Formula; Symmetry; Case; experiment; Theory; Remark; Volume per atom [Å^3/atom]
InGa2Al3P6; R3, #146; -; -; GFN1-xTB (tight binding); -; 22.4
Sn2Ge5Se7; R-3m, #166; +3% biaxial strain in the (0001) plane; -; PBEsol; -; 23.5
Sc5Co4Sb; P4/mmm, #123; -; -; PBEsol; -; 16.2
LaFeNb2O7Cl; P4/mmm; -; -; PBEsol; -; 14.6
MgTiH6; R-3, #148; -; -; WC; -; 8.1
RuCo2AgCu4; R-3m, #166; -; -; r²SCAN; -; 12.5
ordered K3Zn0.5Cd0.5H5; I-42m, #121; +2% biaxial strain in the (001) plane; -; r²SCAN; -; 18.4
TiP; I4_1md, #109; -; -; SevenNet-l3i5 (machine-learned potential); -; 15.4
Li2CdSiTe4; I-42m; -2.25% uniaxial strain along [001]; -; r²SCAN; -; 30.3
HfCoPdIn; F-43m, #216; -; -; PBEsol; -; 15.9
chalcopyrite AgInS2; -; -1% uniaxial strain along [110]; unstrained AgInS2 (I-42d): volume = 24.16 Å³/atom (diffraction); PBEsol; -; 23.8
SnTiVN4; Cmc21; -; -; HSE06; -; 10.1
Ba3HfMn2O9; P-3m1, #164; -; -; PET-OMat-S (machine-learned potential); -; 13.2
Xe; P6_3/mmc, #194; at 2 GPa; -; r2SCAN+D3(BJ); -; 46.9
Rh5Fe; P4/mmm, #123; -; -; PBEsol; not the ground state; 13.1
ordered Hg0.25Cd0.75Se; R3m, #160; -; -; Stillinger-Weber (force field); -; 27.8